{"formula": "MgFeF4 (magnesium iron fluoride)", "sg": "Cmmm", "case": "(100) facet, 6.7 Å thick film", "xc": "PBEsol", "maximum site-projected spin moment [Bohr magnetons]": 3.635}
{"formula": "Ru3HgC (ruthenium mercury carbide)", "sg": "R-3m", "xc": "PBEsol", "maximum site-projected spin moment [Bohr magnetons]": 0.001}
{"formula": "K2MnS2 (potassium manganese sulfide)", "sg": "Ibam", "observed": "ordered moment 2.279 μB (orthorhombic K2MnS2 type, single crystal, for Mn, 4 K, single-crystal neutron diffraction)", "xc": "PBE", "maximum site-projected spin moment [Bohr magnetons]": 4.159}
{"formula": "KMnS2 (potassium manganese sulfide)", "sg": "C2/c", "case": "(001) facet, 9.7 Å thick film", "xc": "PBE", "maximum site-projected spin moment [Bohr magnetons]": 2.683}